DFT results

With HSE06+D3, we obtain for C6H8N8O8 [C2/m] (at 1.5 GPa) a calculated direct band gap of 2.029 eV and a direction-averaged hole mass m_h (harmonic mean) of 1.159 m0.

Calculations on RbVBr6 [F-43m] (+4.5% uniaxial strain along [001], other dimensions held) with DFT (PBEsol) yield a calculated direct band gap of 0.195 eV.

With GLLB-SC, we obtain for AgZnNbO4 [I-4] (-0.75% biaxial strain in the (001) plane) a calculated direct band gap of 4.968 eV.

With DFT (LDA), we obtain for C3HBrTe3 [P21/c] (at 4 GPa) a calculated direct band gap of 0.985 eV.

With GW (G0W0@HSE06), we obtain for ZnHgSSe [P3m1] a calculated direct band gap of 1.502 eV.

With DFT (r2SCAN), we obtain for cotunnite (PbCl2) [Pnma] (+0.75% shear strain between [010] and [100]) a calculated direct band gap of 4.445 eV. Experiment gives unstrained PbCl2 (orthorhombic, Pnma) a band gap of 4.88 eV (298 K).

Calculations on GaBAs2 [R3m] with hybrid DFT (HSE06) yield a calculated direct band gap of 0.935 eV.

Calculations on Mg2SnO4 [C2/m] with DFT (LDA) yield a calculated direct band gap of 2.666 eV.

Calculations on carbon dioxide (CO2) [Pnma] with DD-RSH-CAM yield a calculated direct band gap of 12.41 eV.

With DFT (r2SCAN), we obtain for ZnGe2O5 [P-1] a calculated direct band gap of 2.913 eV.

With hybrid DFT (HSE06), we obtain for MgIn2HfN4 [P2/m] a calculated direct band gap of 3.160 eV, a direction-averaged hole mass m_h (harmonic mean) of 0.463 m0 and a median energy of optical transitions of 7.027 eV.

With DFT (PBEsol), we obtain for Ga4Al2P3As3 [Pm] a calculated direct band gap of 1.214 eV.

With RS-DDH, we obtain for LuScCu2O2Se2 [P4mm] a calculated direct band gap of 2.061 eV and a median energy of optical transitions of 6.052 eV.

With hybrid DFT (HSE06), we obtain for Mg2CdZnTe4 [Cm] (-0.5% uniaxial strain along [001]) a calculated direct band gap of 2.300 eV and a direction-averaged hole mass m_h (harmonic mean) of 0.395 m0.

Calculations on HfO [P-62m] (-2% uniaxial strain along [11-20]) with HSE12s+SOC yield a calculated direct band gap of 0.467 eV.

With GW (G0W0@HSE06), we obtain for diindium trioxide (In2O3) [Cmc21] a calculated direct band gap of 3.449 eV. When In2O3 (bixbyite, Ia-3) is measured, the band gap is 2.9 eV (direct).

Calculations on RbMnSb [P4/nmm] with hybrid DFT (HSE06) yield a calculated direct band gap of 1.642 eV and a largest single-site spin moment (m_max) of 4.314 μ_B. Experimentally, RbMnSb (P4/nmm) has an ordered moment of 4.22 μB (powder, for Mn, 9.9 K, neutron diffraction).

With r2SCAN50, we obtain for TlCu3Se2 [C2/m] (+3% biaxial strain in the (001) plane) a calculated direct band gap of 3.518 eV, an energy relative to the unstrained structure of 5.532 meV/atom and an average in-plane stress (tensile positive) of 1.387 GPa.

Calculations on elemental fluorine (F) [R-3m] (at 2 GPa) with HSE06+D3 (remark: doubtful: two programs disagree under rVV10) yield a calculated direct band gap of 5.753 eV and a direction-averaged hole mass m_h (harmonic mean) of 3.847 m0.

With hybrid DFT (HSE06), we obtain for Sn2Ta2O7 [C2/m] (+2% biaxial strain in the (001) plane) a calculated direct band gap of 2.907 eV.

Calculations on α-GeTe [R3m] (+1.5% shear strain between [1-100] and [11-20]) with hybrid DFT (HSE06) yield a calculated direct band gap of 1.017 eV, an energy relative to the unstrained structure of 0.725 meV/atom and a stress in shear of 0.583 GPa.

Calculations on ordered C2Se0.5S2.5 [Pc] (at 2 GPa) with vdW-DF-cx yield a calculated direct band gap of 0.922 eV.

Calculations on disilver dimolybdate (Ag2Mo2O7) [P-1] with PBE0-1/3 yield a calculated direct band gap of 5.157 eV. Experiment gives it a smallest direct gap of 2.71 eV (diffuse reflectance).

Calculations on silver gallium disulfide (AgGaS2) [R-3m] (+0.75% shear strain between [11-20] and [1-100]) with TASK yield a calculated direct band gap of 2.499 eV. Experimentally, unstrained AgGaS2 (chalcopyrite, I-42d) has a band gap of 2.73 eV (300 K).

Calculations on WMo2Se6 [P-6m2] (+3% biaxial strain in the (0001) plane) with r2SCAN+D3(BJ) yield a calculated direct band gap of 1.091 eV.

Calculations on a nanosheet of ScGeBiTe4 (+1% biaxial strain in its plane) with hybrid DFT (HSE06) yield a calculated direct band gap of 1.238 eV, a direction-averaged hole mass m_h (harmonic mean) of 0.463 m0, an energy relative to the unstrained structure of 1.436 meV/atom and an average in-plane stress (tensile positive) of 1.092 N/m.

With r2SCAN+D3(BJ), we obtain for SnZnS2 [P3m1] a calculated direct band gap of 0.551 eV.

With hybrid DFT (HSE06), we obtain for In4SiS4 [Cc] (+2% uniaxial strain along [010], other dimensions held) a calculated direct band gap of 1.079 eV.

With HSE06+D3, we obtain for C5FeO5 [C2/c] (-1% biaxial strain in the (001) plane) a calculated direct band gap of 4.939 eV, an energy relative to the unstrained structure of 0.295 meV/atom and an average in-plane stress (tensile positive) of -0.135 GPa.

Calculations on PtO2 [Pa-3] with MS2 (remark: doubtful: the gap is so narrow that the bands may be crossed or inverted) yield a calculated direct band gap of 0.424 eV.

With B3LYP, we obtain for Ge2As2Te5 [P-3m1] (+0.5% uniaxial strain along [0001]) a calculated direct band gap of 1.124 eV.

With hybrid DFT (HSE06), we obtain for Ge7S2SeTe4 [R3m] a calculated direct band gap of 0.890 eV.